formula & symmetry & case & theory & remark & result & lab value \\
\hline
C4H10Br2CuN10 & P-1 & at 2 GPa & r²SCAN+rVV10 & - & maximum atom-resolved spin moment 0.587 μ_B & - \\
CrMn2Co & Fm-3m & - & MS-PBEl & doubtful & DOS near E$_{F}$ (about ±0.2 eV) 0.412 states/eV per atom; average electron speed at the Fermi level 3.087 10⁵ m/s; degree of spin polarisation around E$_{F}$ 78.57 %; maximum atom-resolved spin moment 3.182 μ_B & - \\
ScGeSbS$_{4}$ & R3m, no. 160 & on the lattice of ScGeSbSe4 & r²SCAN+rVV10 & - & theoretical bandgap energy 0.58 eV & - \\
Mg3Cd3S4Se2 & P3m1 & - & PET-OMAD-S (machine-learned potential) & - & C$_{44}$ 13.20 GPa; Poisson's ratio from the Hill-averaged bulk and shear moduli 0.372; polycrystalline P-wave velocity 4.361 km s⁻¹; S-wave velocity of the polycrystalline material 1.968 km s⁻¹; θ$_{D}$^el 226.6 K & - \\
Fe$_{6}$CN$_{2}$ & P$\bar{3}$1m, no. 162 & at 15 GPa & SOGGA & - & DOS near E$_{F}$ (about ±0.2 eV) 1.072 states/eV per atom; degree of spin polarisation around E$_{F}$ -40.42 %; maximum atom-resolved spin moment 1.221 μ_B & - \\
Pb5CdSe3Te3 & P3m1 & - & LAK & - & theoretical minimum direct band gap 1.232 eV & - \\
CIN & Pmmn, no. 59 & at 1.5 GPa & optB88-vdW & - & lowest q = 0 optical phonon frequency ν$_{opt}$ (minus sign if imaginary) 58.97 1/cm & - \\
Y$_{2}$NiGa & P4/mmm, no. 123 & - & DFT-r2SCAN & - & theoretical bandgap energy 0.00 eV & - \\
Ti$_{2}$Co$_{4}$Al$_{3}$ & P$\bar{3}$m1, no. 164 & - & DFT (LDA) & doubtful & V/N 12.0 Å³/atom & - \\
Nb$_{5}$Ag$_{2}$ & I4/mmm, no. 139 & -2.4% biaxial strain in the (110) plane & DFT-PBEsol & - & V/N 16.9 Å³/atom & - \\
C$_{20}$H$_{14}$S$_{2}$ & P2$_{1}$/c, no. 14 & at 1 GPa & SCC-DFTB+LJ (tight binding) & - & theoretical minimum direct band gap 1.702 eV & - \\
ZnTaNi$_{2}$ & P4/mmm, no. 123 & - & DFT-HSE06 & - & DOS near E$_{F}$ (about ±0.2 eV) 0.428 states/eV per atom & - \\
W2Ir6SiGe3 & I4mm & - & DFT-r2SCAN & - & V/N 14.4 Å³/atom & - \\
Nb$_{5}$Ir$_{7}$ & Pmm2, no. 25 & +2.4% uniaxial strain along [010] & DFT-PBEsol & - & V/N 15.5 Å³/atom & - \\
Pb4SnS3Se2 & I4/mmm & - & DFT (LDA) & - & formation enthalpy -0.54 eV per atom & - \\
NbPtSTe$_{3}$ & P3m1, no. 156 & - & optPBE-vdW & - & formation enthalpy -0.48 eV per atom & - \\
Pt$_{5}$Ni & P4/mmm, no. 123 & no spin & vdW-DF2 & - & DOS near E$_{F}$ (about ±0.4 eV) 1.569 states/eV per atom & - \\
Sc$_{2}$AlBN$_{4}$ & Pm, no. 6 & - & DFT (LDA) & - & harmonic average of the effective mass of holes over crystal directions 0.650 m_0 & - \\
Li7Au2 & P-31m & - & DFT-r2SCAN & - & incompressibility 28 GPa & - \\
Cd3SnPb2As3Sb3 & Cm & - & DFT-r2SCAN & - & θ$_{D}$^el 170.3 K & - \\
InB$_{2}$N$_{3}$ & P$\bar{6}$m2, no. 187 & - & r²SCAN+rVV10 & - & V/N 11.5 Å³/atom & - \\
RbDyO$_{2}$ & R$\bar{3}$m, no. 166 & - & DFT-PBEsol & - & V/N 16.8 Å³/atom & volume 16.96 Å³/atom (diffraction) \\
Fe$_{2}$Co$_{3}$Pt & P$\bar{3}$m1, no. 164 & +2.4% uniaxial strain along [0001] & r²SCAN+rVV10 & - & theoretical bandgap energy 0.00 eV & - \\
C$_{8}$H$_{6}$Cl$_{2}$N$_{2}$ & Pca2$_{1}$, no. 29 & - & r²SCAN+rVV10 & doubtful: it includes the strain energy of another functional's geometry & formation enthalpy -0.13 eV per atom & - \\
TiTa$_{7}$ & P4/mmm, no. 123 & +1% uniaxial strain along [001] & MACE-MPA-0 (machine-learned potential) & - & V/N 18.1 Å³/atom & - \\
MgNi$_{5}$ & P$\bar{6}$2m, no. 189 & - & MS-PBEl & - & magnetization M 0.40 Bohr magnetons per atom & - \\
MgNi$_{2}$Al & P4/mmm, no. 123 & - & MACE-MPA-0 (machine-learned potential) & - & G$_{H}$ 52.24 GPa; polycrystalline Young's modulus (Hill) 135.6 GPa; C$_{11}$ 152.4 GPa; C$_{12}$ 91.92 GPa; C$_{13}$ 96.53 GPa; C$_{33}$ 134.8 GPa & - \\
ZrPd$_{5}$Ag$_{2}$ & I4/mmm, no. 139 & - & EAM (force field) & - & incompressibility 132 GPa & - \\
Y3PSb2 & P-3m1 & - & DFT (LDA) & - & theoretical bandgap energy 0.00 eV & - \\
Ta4Rh4As3P & Pm & - & PET-OMat-S (machine-learned potential) & - & lowest q = 0 optical phonon frequency ν$_{opt}$ (minus sign if imaginary) 74.86 1/cm & - \\
CuSb & P21/m & at 8 GPa & LAK & - & DOS near E$_{F}$ (about ±0.2 eV) 0.364 states/eV per atom; average electron speed at the Fermi level 10.47 10⁵ m/s & - \\
75R-SiC & R3m & - & PET-OMAD-S (machine-learned potential) & - & formation enthalpy -0.27 eV per atom & SiC (β, cubic, F-43m): formation enthalpy -65.3 kJ/mol (298 K) \\